Simulation summary

rocksalt RbF, -3% biaxial strain in the (110) plane
functional: DFT-PBE
V/N: 22.9 A^3/atom
lab value: unstrained RbF (Fm-3m): volume = 22.43 Å³/atom (diffraction)

GeSi3O8 (C2/m), -0.75% biaxial strain in the (100) plane
functional: HSE06@PBE
theoretical direct band gap: 6.078 eV

sulvanite Cu3TaS4
functional: DFT-PBE
density: 4.840 g/cc
mean nearest-neighbor separation: 2.341 Å
a-axis lattice constant: 5.556 Å
⟨d⟩ from the S site to its 4 NNs: 2.363 Å
lab value: a = 5.514 Å (powder)

beta-tin Si (I41/amd, no. 141), +1.2% uniaxial strain along [110]
functional: DFT-PBE
V/N: 15.3 A^3/atom
lab value: unstrained Si (Fd-3m): volume = 20.02 Å³/atom (diffraction)

HfTiSiGeO8 (Imm2)
functional: DFT-PBEsol
hole eff. mass (directional harmonic avg.): 1.686 m_e

SnSi3C4 (P-43m)
functional: MACE-MPA-0 (machine-learned potential)
frequency of the lowest Γ-point optical mode (negative values denote imaginary frequencies): 187.3 cm⁻¹

CoVO2F2 (Ama2)
functional: PBE+U
E_form: -2.39 eV atom⁻¹

Ag5CuSn2 (Pm, no. 6)
functional: SevenNet-0 (machine-learned potential)
frequency of the lowest Γ-point optical mode (negative values denote imaginary frequencies): 51.51 cm⁻¹